{"formula": "Hg2Cd3S4Se", "sg": "R3m", "case": "+3% biaxial strain in the (0001) plane, other dimensions held", "xc": "r2SCAN meta-GGA", "calculated band-gap energy [eV]": 0.22}
{"formula": "ordered Zn0.5Cd0.5Se0.75Te0.25", "sg": "Pm", "xc": "SCAN", "electron effective mass [m0]": 0.09}
{"formula": "Rh4Sn3Pb5", "sg": "P-43m", "case": "+2.4% uniaxial strain along [110], other dimensions held", "xc": "DFT (PBEsol)", "E(ε) − E(0) [meV per atom]": 4.677, "axial stress under uniaxial loading (tensile positive) [GPa]": 2.727}
{"formula": "barium palladium hydride BaPdH6", "sg": "R-3m", "case": "on the lattice of SrPdH6", "xc": "PBEsol+SOC", "remark": "without LO-TO splitting", "top zone-centre optical mode [cm^-1]": 1979}
{"formula": "lanthanum scandium indium telluride La2ScIn3Te6", "sg": "Cm", "xc": "HSE06 hybrid DFT", "calculated band-gap energy [eV]": 0.67}
{"formula": "hafnium telluride HfTe4", "sg": "P4/mcc", "xc": "HSE06 hybrid DFT", "calculated band-gap energy [eV]": 0.00}
{"formula": "strontium gallium oxide SrGa4O7", "sg": "C2/c", "case": "+1.6% uniaxial strain along [001], other dimensions held", "xc": "MACE-MPA-0+D3(BJ) (machine-learned potential)", "lowest ω_opt(Γ) (< 0 if imaginary) [cm^-1]": 69.38}
{"formula": "ZnCd3S2Se2", "sg": "R3m", "xc": "r2SCAN meta-GGA", "average volume per atom [A^3/atom]": 20.6}
{"formula": "Nb-Ag-Au compound NbAg2Au2", "sg": "Cm", "xc": "r2SCAN meta-GGA", "calculated band-gap energy [eV]": 0.00}
{"formula": "γ-Mg2GeO4", "case": "+1.5% uniaxial strain along [001]", "xc": "DFT (PBEsol)", "average volume per atom [A^3/atom]": 10.1, "measured": "unstrained Mg2GeO4 (Fd-3m): volume = 10.01 Å³/atom (diffraction)"}
{"formula": "ordered Ga0.6Al0.4P0.4Sb0.6", "sg": "R3m", "xc": "PET-MAD-S 1.6 (machine-learned potential)", "compression modulus [GPa]": 59}
{"formula": "MnIr7", "sg": "Fm-3m", "xc": "SevenNet-0 (machine-learned potential)", "remark": "not the ground state", "G_Hill [GPa]": 69.25, "Young's modulus (Voigt–Reuss–Hill average) [GPa]": 194.1, "elastic constant C11 [GPa]": 387.9, "elastic constant C12 [GPa]": 297.4, "elastic constant C44 [GPa]": 92.06, "ν_H": 0.401}
{"formula": "Sr2Mg2Zn3AgSi4", "sg": "Cm", "xc": "DFT (PBEsol)", "average volume per atom [A^3/atom]": 19.7}
{"formula": "yttrium aluminum gallium nitride YAl2Ga2N5", "sg": "R3m", "xc": "DFT (PBEsol)", "calculated band-gap energy [eV]": 2.03}
{"formula": "In2PBi", "sg": "I-42d", "xc": "r2SCAN meta-GGA", "average volume per atom [A^3/atom]": 31.4}
{"formula": "Ti-Mo-Ni compound Ti3MoNi2", "sg": "P4/mmm", "xc": "DFT (PBEsol)", "compression modulus [GPa]": 173}